formula & symmetry & system & method & remark & result & lab value \\
\hline
Zn$_2$C & Pnnm, no. 58 & Co$_\text{Zn}$, site fraction 1/16 & DFT (PBEsol) & - & a-axis lattice constant 4.713 Å; length of lattice vector b 4.713 Å; unit cell dimension c 3.253 Å; average distance from the dopant site to its 3 nearest neighbors 1.905 Å; relative change in mean atomic volume -1.780 % & - \\
WMoSSe$_3$ & P3m1, no. 156 & Nb$_\text{Mo}$, site fraction 1/4 & PBE+D3(BJ) & - & a-axis lattice constant 3.264 Å; unit cell dimension c 12.52 Å; average distance from the dopant site to its 6 nearest neighbors 2.555 Å; relative change in mean atomic volume 0.494 % & - \\
hexagonal gallium monophosphide & - & - & DFT (PBEsol) & - & a-axis lattice constant 3.831 Å; unit cell dimension c 6.314 Å; ρ$_{calc}$ 4.167 g/cm3; mean nearest-neighbour distance 2.351 Å; shortest interatomic contact 2.351 Å & GaP (P63mc): a = 3.842, c = 6.335 Å (nanostructure, synchrotron X-ray diffraction); GaP (zinc blende, F-43m): density = 4.138 g/cm³ \\
In$_4$TeSe$_2$S & P3m1, no. 156 & - & PBE+D3(BJ) & - & a-axis lattice constant 4.068 Å; unit cell dimension c 16.94 Å & - \\
PtSeTe & P$\bar{3}$m1, no. 164 & - & DFT (PBE) & - & a-axis lattice constant 3.955 Å; unit cell dimension c 10.37 Å; ρ$_{calc}$ 9.496 g/cm3; mean nearest-neighbour distance 2.643 Å; shortest interatomic contact 2.585 Å & - \\
HfZrSe$_2$Te$_2$ & P2/m, no. 10 & - & PBE+D3(BJ) & - & a-axis lattice constant 6.413 Å; length of lattice vector b 3.759 Å; unit cell dimension c 6.595 Å; ρ$_{calc}$ 7.134 g/cm3; mean nearest-neighbour distance 2.741 Å; ∠(a, c) of the conventional cell 91.77 degrees & - \\
MoSeS & P-3m1 & N substituting for S (site 2 of 2), 1 in 12 & r2SCAN+D3(BJ) & - & a-axis lattice constant 3.225 Å; unit cell dimension c 25.26 Å; average distance from the dopant site to its 3 nearest neighbors 2.014 Å; relative change in mean atomic volume -0.982 % & - \\
AlBNSb & R3m, no. 160 & Zn$_\text{Al}$, site fraction 1/7 & DFT (PBEsol) & - & a-axis lattice constant 3.400 Å; unit cell dimension c 17.37 Å; average distance from the dopant site to its 3 nearest neighbors 2.191 Å; relative change in mean atomic volume 0.586 % & - \\
C16 Zr$_2$Ni & I4/mcm, no. 140 & Fe$_\text{Ni}$, site fraction 1/8 & DFT (PBE) & - & a-axis lattice constant 6.465 Å; unit cell dimension c 5.299 Å; average distance from the dopant site to its 10 nearest neighbors 2.718 Å; relative change in mean atomic volume 0.032 % & - \\
CoCuSn$_2$ & P$\bar{3}$m1, no. 164 & - & DFT (PBEsol) & - & a-axis lattice constant 3.980 Å; unit cell dimension c 5.037 Å & - \\
Cd$_3$SSe$_2$ & Cm, no. 8 & - & DFT (PBEsol) & - & a-axis lattice constant 22.06 Å; length of lattice vector b 4.247 Å; unit cell dimension c 6.930 Å; ρ$_{calc}$ 5.393 g/cm3; mean nearest-neighbour distance 2.573 Å; ∠(a, c) of the conventional cell 90.02 degrees & - \\
NbWS$_3$Se & P3m1, no. 156 & - & PBE+D3(BJ) & - & a-axis lattice constant 3.258 Å; unit cell dimension c 12.13 Å & - \\
ScZnInO$_4$ & R3m, no. 160 & Al$_\text{Zn}$, site fraction 1/4 & r2SCAN meta-GGA & - & a-axis lattice constant 3.416 Å; unit cell dimension c 26.34 Å; average distance from the dopant site to its 4 nearest neighbors 1.821 Å; relative change in mean atomic volume -0.181 % & - \\
Rb$_3$Cr$_2$Cl$_9$ & P6$_3$/mmc, no. 194 & Br$_\text{Cl}$ (4-fold site), site fraction 1/18 & r2SCAN meta-GGA & - & a-axis lattice constant 7.047 Å; unit cell dimension c 17.85 Å; average distance from the dopant site to its 2 nearest neighbors 2.604 Å; relative change in mean atomic volume 1.044 % & - \\
cubic niobium stannide & - & - & DFT (PBEsol) & - & a-axis lattice constant 5.255 Å & a = 5.29 Å (beta-W type, 75.1 at.% Nb) \\
Mo$_6$IrPt & Pm$\bar{3}$, no. 200 & - & DFT (PBEsol) & - & a-axis lattice constant 4.951 Å & - \\
Co3Pd & Pmm2 & Ag substituting for Pd, 1 in 8 & DFT-LDA & - & a-axis lattice constant 2.541 Å; length of lattice vector b 4.038 Å; unit cell dimension c 4.395 Å; average distance from the dopant site to its 12 nearest neighbors 2.551 Å; relative change in mean atomic volume 0.448 % & - \\
TiSiO$_4$ (titanium orthosilicate) & P2, no. 3 & - & DFT (PBE) & - & a-axis lattice constant 5.920 Å; length of lattice vector b 5.409 Å; unit cell dimension c 9.377 Å & - \\
Sc$_2$Sb$_2$SeTe$_5$ & Cm, no. 8 & Si$_\text{Sc}$ (next to 1 Sb, 1 Sc and 7 Te), site fraction 1/6 & DFT (PBEsol) & - & a-axis lattice constant 14.50 Å; length of lattice vector b 3.977 Å; unit cell dimension c 9.974 Å; average distance from the dopant site to its 9 nearest neighbors 3.256 Å; relative change in mean atomic volume 6.159 % & - \\
HgZn$_3$S$_2$Se$_2$ & Amm2, no. 38 & - & DFT (PBEsol) & - & a-axis lattice constant 3.974 Å; length of lattice vector b 7.924 Å; unit cell dimension c 11.27 Å & - \\
Mn$_3$Si (trimanganese silicide) & Fm$\bar{3}$m, no. 225 & - & DFT (PBEsol) & doubtful & a-axis lattice constant 5.566 Å; ρ$_{calc}$ 7.429 g/cm3; mean nearest-neighbour distance 2.410 Å; shortest interatomic contact 2.410 Å & a = 5.722 Å (BiF3 type, superstructure cell), density = 6.71 g/cm³ (low temperature form, pycnometry) \\
Pb$_2$Ti$_2$P$_3$F$_3$ & P2/m, no. 10 & - & DFT (PBEsol) & - & a-axis lattice constant 3.916 Å; length of lattice vector b 8.926 Å; unit cell dimension c 4.951 Å & - \\
Ta3S2 & Aem2 & Nb substituting for Ta (site 4 of 4), 1 in 24 & DFT (PBE) & - & a-axis lattice constant 7.528 Å; length of lattice vector b 17.39 Å; unit cell dimension c 5.648 Å; average distance from the dopant site to its 3 nearest neighbors 2.475 Å; relative change in mean atomic volume 0.056 % & - \\
Hf$_3$Se$_4$Te$_2$ & P$\bar{3}$m1, no. 164 & - & PBE+D3(BJ) & - & a-axis lattice constant 3.756 Å; unit cell dimension c 18.84 Å & - \\
Sn$_2$S$_3$Se & P3m1, no. 156 & I$_\text{S}$ (site 3 of 3), site fraction 1/12 & PBE+D3(BJ) & - & a-axis lattice constant 3.740 Å; unit cell dimension c 12.09 Å; average distance from the dopant site to its 3 nearest neighbors 3.025 Å; relative change in mean atomic volume 4.934 % & - \\
Cu5Zn2 & R-3m & - & DFT (PBE) & - & a-axis lattice constant 2.623 Å; unit cell dimension c 44.39 Å & - \\
IrTe$_2$ (iridium ditelluride) & C2/m, no. 12 & - & DFT (PBEsol) & - & a-axis lattice constant 20.05 Å; length of lattice vector b 4.036 Å; unit cell dimension c 5.291 Å; ρ$_{calc}$ 10.41 g/cm3; mean nearest-neighbour distance 2.636 Å; ∠(a, c) of the conventional cell 90.73 degrees & a = 19.945, b = 3.996, c = 5.313 Å (powder XRD, on the paper's own axes); IrTe2 (P-3m1): density = 10.3 g/cm³ (X-ray density) \\
ZrTiS$_2$Se$_2$ & P$\bar{3}$m1, no. 164 & - & PBE+D3(BJ) & - & a-axis lattice constant 3.542 Å; unit cell dimension c 11.52 Å & - \\
ScGaAlN3 & Imm2 & - & DFT (PBE) & - & a-axis lattice constant 3.027 Å; length of lattice vector b 4.387 Å; unit cell dimension c 9.039 Å & - \\
MgZnGe$_2$O$_6$ & R3, no. 146 & - & DFT (PBE) & - & a-axis lattice constant 5.023 Å; unit cell dimension c 14.02 Å; ρ$_{calc}$ 5.381 g/cm3; mean nearest-neighbour distance 1.922 Å; mean nearest-neighbour (NN) distance of germanium for a coordination number of 6 1.932 Å & - \\
TiNbAlC & P$\bar{6}$m2, no. 187 & - & r2SCAN meta-GGA & - & a-axis lattice constant 3.069 Å; unit cell dimension c 13.87 Å & - \\
PbSnSeTe & R3m & Bi substituting for Te, 1 in 7 & DFT (PBEsol) & - & a-axis lattice constant 4.377 Å; average distance from the dopant site to its 6 nearest neighbors 3.124 Å & - \\